Calculated properties

When K₂Na₇Ti₃AlAs₈ [C2] is calculated with DFT (PBEsol), the crystal density is 3.10 g/cm³ and the decomposition energy ΔEd (compound minus competing phases) is 88 meV atom⁻¹.

We ran r2SCAN meta-GGA on a (114) slab of AcVO₄ (actinium vanadium oxide) [I4₁/a] (remark: perhaps lowered by a distortion) and found that its γ_surf is 0.83 J/m^2.

We ran r2SCAN meta-GGA on a (100) slab of YZr₂VO₈ (yttrium zirconium vanadium oxide) [I-4] and found that its VBM depth below vacuum is 7.43 eV.

When KLi₂AgP₂O₇ [C222₁] is calculated with DD-r²SCANH with spin-orbit coupling, the calculated band gap Eg is 7.38 eV.

When Li₅Ag₁₅Po₃ [P-3] is calculated with r2SCAN meta-GGA, the crystal density is 7.79 g/cm³, the decomposition energy ΔEd (compound minus competing phases) is 27 meV atom⁻¹, the cohesive energy of the solid is 2.80 eV per atom and the DOS at the Fermi level is 0.17 per eV per atom.

When Ta₈Ni₃₃Te₈ (tantalum nickel telluride) [P4mm] is calculated with r2SCAN meta-GGA, the magnetic moment is 0.00 μ_B/atom.

We ran r2SCAN meta-GGA on Ni15CuSb4 [P4/mmm] and found that its crystal density is 9.74 g/cm³, its decomposition energy ΔEd (compound minus competing phases) is 35 meV atom⁻¹, its cohesive energy of the solid is 4.26 eV per atom and its DOS at the Fermi level is 0.52 per eV per atom.

We ran r²SCAN+rVV10 on SnNbS₃ (tin niobium sulfide) [P-1] and found that its magnetic moment is 0.00 μ_B/atom.

When Sc2O3 (Ia-3) is measured, the volume is 11.89 Å³/atom (296 K, diffraction). When cubic scandium sesquioxide is calculated with HSE06 hybrid DFT, the cell volume per atom is 11.9 Å³ per atom.

When WO3 [Ima2] is calculated with HSE06 hybrid DFT (remark: with a line 89% as strong at 84 cm⁻¹), the wavenumber of the strongest Raman band above 50 cm⁻¹ at the HSE06 level is 818 cm-1.

When Zr₂CdN (zirconium cadmium nitride) [P6₃/mmc] is calculated with DFT (PBEsol), the magnetic moment is 0.00 μ_B/atom.

In experiments on BaFeO3 (Pm-3m), the saturation moment per atom is 0.7 μB (cubic perovskite, powder, in a saturating field, magnetisation). When cubic BaFeO₃ is calculated with r2SCAN meta-GGA, the site magnetic moment (max.) is 3.29 μB, the μ0M is 0.76 T, the spin polarization ratio at the Fermi energy (absolute value) is 98 % and the energy gain of the FM state over the most stable alternative spin configuration is 14 meV per magnetic atom.

When double perovskite La₂CoFeO₆ [R-3] is calculated with r²SCAN+U, the calculated band gap Eg is 2.07 eV.

We ran r²SCAN+rVV10 on Ba₁₂Ga₃AlTe₂O₂₄ [Amm2] and found that its magnetic moment is 0.00 μ_B/atom.

We ran r2SCAN meta-GGA on Hf₄Ti₃In₂PbB₆N₂ [P3m1] and found that its modulus of rigidity (G) is 114 GPa and its E is 274 GPa.

We ran r2SCAN meta-GGA on orthorhombic lead hafnium oxide [Pbam] and found that its crystal density is 10.22 g/cm³, its decomposition energy ΔEd (compound minus competing phases) is 19 meV atom⁻¹ and its cohesive energy of the solid is 6.30 eV per atom.

We ran r2SCAN meta-GGA on a dilute Cu solute in TiW2Co9 [R-3m] and found that its dilute heat of solution of Cu is 0.10 eV, its E_sol(Cu) at the solubility limit is 0.10 eV, its volume change per Cu solute atom is 1.1 Å³ and its heat of solution at saturation minus that from the element is 0.00 eV.

When lakargiite (calcium zirconium trioxide) is calculated with evGW0 from r²SCAN, the smallest direct gap from eigenvalue self-consistent GW0 is 6.58 eV.

When the (100) surface of Sr2GaNbO6 [I4/m] is calculated with r2SCAN meta-GGA, the γ_surf is 1.30 J/m^2.

When GeTa₂O₆ [C2/c] is calculated with HSE06 hybrid DFT, the calculated Eg^dir is 3.39 eV.

When SnIr₂Te₂S [Pc] is calculated with r²SCAN+rVV10, the crystal density is 10.67 g/cm³, the decomposition energy ΔEd (compound minus competing phases) is -4 meV atom⁻¹ and the cohesive energy of the solid is 4.85 eV per atom.

When HfTi₂Sn₃B₂O₉N₂ [P3] is calculated with HSE06 hybrid DFT, the calculated band gap Eg is 2.45 eV.

We ran r²SCAN+rVV10 on CuAlS2 [P3m1] and found that its modulus of rigidity (G) is 40 GPa and its E is 107 GPa.

We ran r2SCAN meta-GGA on Co2Zn [P43212] and found that its cell volume per atom is 11.9 Å³ per atom.